Computed values

compound & symmetry & system & functional & result & lab value \\
\hline
AgCuTi & I4mm & - & HSE12s & C13 82.43 GPa; C33 160.1 GPa; C44 59.21 GPa; highest spin moment of any atom 0.878 μ_B; ν (Hill average) 0.338 & - \\
VMo2Co9 & P-3m1 & - & SevenNet-l3i5 (machine-learned potential) & modulus of rigidity (Hill average) 110.2 GPa; aggregate Young's modulus Y (VRH) 291.7 GPa; maximum zone-centre vibrational frequency of the computational cell 314.1 cm⁻¹; ΔH$_{mix}$ relative to VCo$_3$ (Pm$\bar{3}$m) and MoCo$_3$ (Pm$\bar{3}$m) 4.158 meV/atom; ν (Hill average) 0.324; isotropic aggregate V$_P$ 6.702 km s⁻¹ & - \\
hafnium digermanide & Fddd & - & r²SCAN+SOC & atomic volume 17.6 Å^3/atom & HfGe2 (Cmcm): volume = 18.03 Å³/atom (diffraction) \\
zinc cyanamide & R$\bar{3}$m & - & PBEsol & frequency of the lowest Γ-point optical mode (negative values denote imaginary frequencies) 178.6 cm⁻¹; orientationally averaged electronic relative permittivity ε$_r$,∞ 4.975; lattice thermal conductivity at 300 K, averaged over x, y and z 5.017 W/mK; directionally averaged lattice thermal conductivity at 300 K without isotope scattering 5.050 W/mK; polarization-averaged long-wavelength refractive index 2.230; optical birefringence (extraordinary minus ordinary) 0.863 & - \\
RhYLiP & F$\bar{4}$3m & - & r2SCAN & m$_e$* 0.35 m0 & - \\
InYSe$_2$ & R$\bar{3}$m & - & PBEsol & bulk modulus 43 GPa & - \\
BiSnPd$_4$ & F$\bar{4}$3m & - & PBEsol & frequency of the lowest Γ-point optical mode (negative values denote imaginary frequencies) -96.43 cm⁻¹ & - \\
CoGdSi$_3$ & Fmm2 & - & v2-sregTM & density of electronic states g(E) within roughly 0.4 eV on either side of the Fermi level 0.323 states/eV per atom; degree of spin polarisation around E$_F$ -3.57 %; highest spin moment of any atom 6.781 μ_B & - \\
ordered PbS$_{0.6}$Se$_{0.4}$ & R$\bar{3}$m & - & PBEsol & atomic volume 26.7 Å^3/atom & - \\
NbTiZr$_2$N$_4$ & P3m1 & - & PET-OMat-S (machine-learned potential) & C44 77.91 GPa; ν (Hill average) 0.293; isotropic aggregate V$_P$ 7.630 km s⁻¹; aggregate shear-wave velocity V$_S$ 4.127 km s⁻¹; Debye temperature Θ$_D$ from the average sound velocity 613.0 K & - \\
iodine trifluoride & Cmc2$_1$ & - & rVV10 & atomic volume 17.3 Å^3/atom & - \\
Zr2TiAu & P4/mmm & +1.6% biaxial strain in the (100) plane & MS2 & density of electronic states g(E) within roughly 0.2 eV on either side of the Fermi level 0.877 states/eV per atom & - \\
beryllium peroxide & Pa$\bar{3}$ & - & r2SCAN & atomic volume 6.5 Å^3/atom & - \\
Li$_2$TeIBr$_5$ & Cm & -1% uniaxial strain parallel to [100] & HSE06+D3 & calculated min. direct gap 2.847 eV; strain energy per atom 0.305 meV/atom; longitudinal stress in uniaxial tension (+) or compression (−) -0.320 GPa & - \\
rock-salt mercury selenide & Fm$\bar{3}$m & - & HSE03 & atomic volume 23.6 Å^3/atom & HgSe (F-43m): volume = 28.15 Å³/atom (diffraction) \\
A15 Nb$_3$Si & - & +2% (001) biaxial strain & PBEsol & density of electronic states g(E) within roughly 0.2 eV on either side of the Fermi level 1.328 states/eV per atom; strain energy per atom 14.22 meV/atom; average in-plane normal stress (+ tensile, − compressive) 6.829 GPa & - \\